DFT results

Within r²SCAN+SOC, Br₄Cl₂Cs₂Ir (space group I4/mmm, No. 139) (remark: doubtful) is found to have a total magnetic moment per atom of 0.0 μ_B/atom.

Within HSE06+D3, C₄Cl₆Ge₂O₄Ru (space group P2₁/c, No. 14) (at 3 GPa) is found to have a mean atomic volume of 19 Å³/atom. As measured, C4Cl6Ge2O4Ru (P21/c) at ambient pressure has a volume of 22.58 Å³/atom (diffraction).

CrBiO3 (space group Pm-3m) was studied in PBEsol (remark: not the ground state), where its incompressibility equals 204 GPa.

MoReSe₆Ta (space group Cm, No. 8) was studied in SevenNet-0+D3(BJ) (machine-learned potential), where its shear modulus (VRH average) equals 17.52 GPa, its E_Hill equals 47.22 GPa and its ν (Hill average) equals 0.348.

Within BEEF-vdW, CuPS₃ (space group C2/m, No. 12) (C2/m order with 57% unlike pairs) is found to have a computed band gap of 0.7 eV. Experimentally, CuPS3 (P42/mnm) has a band gap of 2.2 eV (298 K, UV-vis diffuse reflectance).

Pb₄SSe₂Te (space group F222, No. 22) (-1.5% biaxial strain in the (110) plane) was studied in HSE06, where its computed lowest direct bandgap equals 0.457 eV, its strain energy E_s equals 4.185 meV/atom and its direction-averaged in-plane stress σ_ip (positive for tension) equals -1.507 GPa.

Al₇Cu₂Pt₅ (space group Cmmm, No. 65) (-0.8% biaxial strain in the (001) plane) was studied in PET-OMat-S (machine-learned potential), where its strain energy E_s equals 0.517 meV/atom and its direction-averaged in-plane stress σ_ip (positive for tension) equals -0.730 GPa.

Within GFN1-xTB (tight binding), HfTi4N5 (space group I4/mmm) is found to have a mean atomic volume of 9 Å³/atom.